Simulation summary

L12 hafnium trialuminide | DFT (PBEsol) | cell length a 4.056 Å | volumetric mass density 6.457 g cm⁻³ | average nearest-neighbor distance ⟨dNN⟩ 2.868 Å | closest atom–atom distance 2.868 Å [experiment: HfAl3 (I4/mmm): density = 6.31 g/cm³ (X-ray)]
WSnS3Se (P3m1) | r2SCAN+D3(BJ) | cell length a 3.403 Å | c lattice constant 12.40 Å
intermetallic HfOs (R-3m), Nb substituting for Hf, +2% (111) epitaxial strain, dopant fraction 1/16 | DFT (PBE) | cell length a 4.695 Å | c lattice constant 5.538 Å | mean dopant–neighbour distance over the 8 closest atoms 2.809 Å | change in cell volume per atom -0.260 %
MoVSTe3 (P3m1), As substituting for Te (site 2 of 3), 1 in every 12 substituted | rVV10 | cell length a 3.495 Å | c lattice constant 13.57 Å | mean dopant–neighbour distance over the 3 closest atoms 2.479 Å | change in cell volume per atom -1.407 %
intermetallic Mg5In (P-62m) | DFT (PBEsol) | cell length a 5.528 Å | c lattice constant 5.063 Å | volumetric mass density 2.929 g cm⁻³ | average nearest-neighbor distance ⟨dNN⟩ 3.128 Å | closest atom–atom distance 3.125 Å
intermetallic IrCuAl4 (I422) | r2SCAN meta-GGA | cell length a 6.025 Å | c lattice constant 4.957 Å
sodium lithium cobalt oxide (Na2LiCo3O6) (C2/m) | DFT (PBE) | cell length a 13.14 Å | b 2.906 Å | c lattice constant 6.066 Å | volumetric mass density 4.877 g cm⁻³ | average nearest-neighbor distance ⟨dNN⟩ 2.014 Å | angle between the a and c axes of the conventional cell 106.7 degrees
zirconium tantalum boride (ZrTaB2) (R-3m) | DFT (PBE) | cell length a 3.343 Å | c lattice constant 16.49 Å | volumetric mass density 9.170 g cm⁻³ | average nearest-neighbor distance ⟨dNN⟩ 2.345 Å | closest atom–atom distance 2.319 Å
ThCr2Si2-type Ru2BaAs2 (I4/mmm) | DFT (PBE) | cell length a 4.196 Å | c lattice constant 12.32 Å [experiment: a = 4.152, c = 12.25 Å (ThCr2Si2-type tetragonal, 300 K, powder XRD)]
ordered Si0.5Ge0.5 (P1) | DFT (PBE) | cell length a 3.975 Å | b 6.865 Å | c lattice constant 10.48 Å
Zn5S3Se2 (Cm) | DFT (PBEsol) | cell length a 6.695 Å | b 3.865 Å | c lattice constant 15.98 Å
Bi3SbTe6, As substituting for Te (site 3 of 6) in a sheet, 1 in every 12 substituted | DFT (PBE) | cell length a 4.334 Å | b 7.621 Å | thickness between the outermost atoms 7.579 Å | mean dopant–neighbour distance over the 6 closest atoms 3.119 Å | change in the in-plane area per atom -1.415 %